When the (1 1 0) surface plane of titanium chromium copper germanide Ti4CrCuGe5 in I222 is calculated with r2SCAN, the workfunction is 4.93 eV.
When the (1 0 -1) surface plane of Bi2O2(SO4) in C2/c is calculated with r2SCAN, the surface energy σ is 0.43 J/m².
When In2TeS2 in R3m is calculated with r2SCAN+rVV10, the rigidity modulus is 15 GPa and the E is 40 GPa.
When the titanium tin oxide Ti3SnO8 in P2 is calculated with r2SCAN+U, the rigidity modulus is 95 GPa and the E is 248 GPa.
When BaS2 (barium disulfide) in C2/c is calculated with HSE06, the calculated band gap Eg is 2.72 eV. In experiments on BaS2 (C2/c), the optical gap is 2.7 eV (give or take 0.1, taken as an indirect gap, at room temperature, from a Tauc plot of transmittance, on a polycrystalline film).
When Sr3CaSi4O12 in C2 is calculated with HSE06, the calculated band gap Eg is 6.20 eV.
We ran r2SCAN+rVV10 on Ti2O(PO4)2·2H2O in P-1 and found that its total magnetic moment per atom is 0.00 Bohr magnetons per atom.
We ran r2SCAN on SrB2S4 in R-3 and found that its total magnetic moment per atom is 0.00 Bohr magnetons per atom.
We ran r2SCAN on Rb2Na(CO3)F in C2 and found that its total magnetic moment per atom is 0.00 Bohr magnetons per atom.
We ran r2SCAN on the (10-10) surface plane of hafnium gallium nitride Hf4GaN2 in P6_3/mmc and found that its workfunction is 3.87 eV.
We ran r2SCAN on the (110) surface of Heusler Co2MnSi in Fm-3m and found that its workfunction is 4.71 eV.
When NiIrSi in Pnma is calculated with PBEsol, the mean atomic volume is 12.1 Å³/atom.
When intermetallic Ti2NbTl in Cmcm (double counting: fixed, bands: pbesol, kelvin: 600) is calculated with PBEsol+DMFT at 600 K with a fixed double counting, paramagnetic, the Eg (DMFT, paramagnetic) is 0.0 eV, the DMFT quasiparticle mass enhancement m*/mb is 1.22, the Sommerfeld constant per formula unit calculated within DMFT is 12.0 mJ/(mol K²), the largest long-lived local moment along one axis in paramagnetic DMFT is 0.21 Bohr magnetons and the highest DMFT-calculated instantaneous local moment along the quantization axis is 1.74 Bohr magnetons.
We ran r2SCAN on the (2 0 1) surface plane of yttrium thorium silicide YTh2Si2 in P4/mbm and found that its workfunction is 3.36 eV.
When the rubidium chromium fluoride RbCrF5 in Pmc2_1 is calculated with r2SCAN+U, the total magnetic moment per atom is 0.00 Bohr magnetons per atom.
We ran r2SCAN on Cu2InAlSeS3 in P1 and found that its bulk modulus K is 76 GPa.
When the lanthanum bismuth oxide La3BiO7 in Cmcm is calculated with the RPA on a reaction (on r2SCAN's orbitals), the RPA average voltage vs. Li down to 1.5 V is 2.14 V.
We ran r2SCAN on an intermetallic Co2GaAl(1 0 3) slab in P4/mmm and found that its workfunction is 4.48 eV.
We ran r2SCAN on TlAl(CO3)2 in R-3 and found that its rigidity modulus is 37 GPa and its E is 94 GPa.
When a cubic perovskite BaVO3(2 1 0) slab is calculated with r2SCAN (remark: perhaps lowered by a distortion), the surface energy σ is 0.73 J/m².
We ran r2SCAN+rVV10 on the gallium bismuth arsenide Ga4Bi3As in P-43m and found that its total magnetic moment per atom is 0.00 Bohr magnetons per atom.
When MnSb4O12 in P1 is calculated with HSE06, the heat of formation is -1.27 eV per atom.
When the tungsten arsenide W2As3 in C2/m is calculated with r2SCAN, the bulk modulus K is 144 GPa.
We ran r2SCAN on Ba2Cu6P5 in I4/mmm and found that its density is 5.77 g/cm^3, its E_hull (compound itself excluded from the hull) is 30 meV atom⁻¹, its cohesive energy per atom is 3.94 eV per atom and its D(EF) is 0.45 per eV per atom.